Simulation summary

Formula & Space group & Case & Method & Theoretical band gap [eV] & observed \\
\hline
Si5Ge3Sn2 & R3m & +1.5% biaxial strain in the (0001) plane, other dimensions held & r2SCAN+rVV10 & 0.0 & - \\
Ga4Ta2ScYAs4 & #21 & +2% uniaxial strain along [100], other dimensions held & PBEsol & 0.0 & - \\
SiGe & P21/m & -1% biaxial strain in the (001) plane & PBEsol & 0.3 & Si0.5Ge0.5 (alloy, amorphous): optical gap 1.45 eV (film, hydrogenated a-Si,Ge:H, about 50 at.% Ge, glow discharge, Tauc plot) \\
SnZrSrCaO6 & #123 & - & HSE06@PBE & 3.8 & - \\
Sn2Cd2S3Te & #47 & on the lattice of Pb2Sn2S3Te & BLYP & 0.0 & - \\
InTe & #160 & - & LDA & 0.2 & InTe (tetragonal TlSe-type, I4/mcm): band gap 0.4 eV (77 K, scanning tunnelling spectroscopy) \\
ZnMn4O8 & R-3m & - & PBEsol & 0.0 & - \\
Y3Se4 & - & sheet & PBE & 0.0 & - \\
diamond-cubic Ge & #227 & - & MS2 & 0.5 & - \\
CuPt-ordered Ga2PAs & R3m & - & PBE & 0.7 & GaP0.5As0.5 (alloy, F-43m): band gap 2.05 eV \\
GeS2 & #72 & -1.2% biaxial strain in the (001) plane & LDA & 1.6 & unstrained GeS2 (amorphous): optical gap 3.07 eV (298 K, Tauc gap) \\
ordered Ge0.125Si0.875C & #156 & - & HSE06@PBE & 2.8 & - \\
ordered Zr0.5Hf0.5N & #123 & - & HSEsol & 0.0 & - \\
Mo3WS4Se4 & #156 & - & optB88-vdW & 0.5 & - \\
WKN2F & #123 & - & PBEsol & 0.0 & - \\
NbTiP2 & #187 & at 6 GPa & r²SCAN & 0.0 & - \\
SnZnO3 & #161 & +3% biaxial strain in the (0001) plane & PBE+D3(BJ) & 0.8 & unstrained SnZnO3 (R3c): band gap 3.4 eV \\
Li3As & #225 & - & r2SCAN0 & 2.8 & - \\
orthorhombic Cu3Ba2YO7 & - & -3% biaxial strain in the (010) plane & LDA & 0.0 & - \\
TiO2(B) & C2/m & +2.4% uniaxial strain along [001] & GFN1-xTB (tight binding) & 2.1 & TiO2 (TiO2 (B), C2/m): band gap 3.0 eV (n-type) \\
GeSi5 & Cmc21 & - & HSE06@PBE & 1.0 & - \\
2H-WSSe & - & +2% biaxial strain in the (0001) plane, other dimensions held & GW (G₀W₀@LDA) & 1.3 & WSSe (P3m1): optical gap 1.9 eV (film, 1 layer, 0 K, photoluminescence) \\
Sn2ZrGeS4Se4 & C2 & - & GLLB-SC & 2.7 & - \\
cubic AlLaO3 & #221 & - & GW (G₀W₀@PBE) & 4.8 & AlLaO3 (perovskite, R-3c): band gap 5.6 eV \\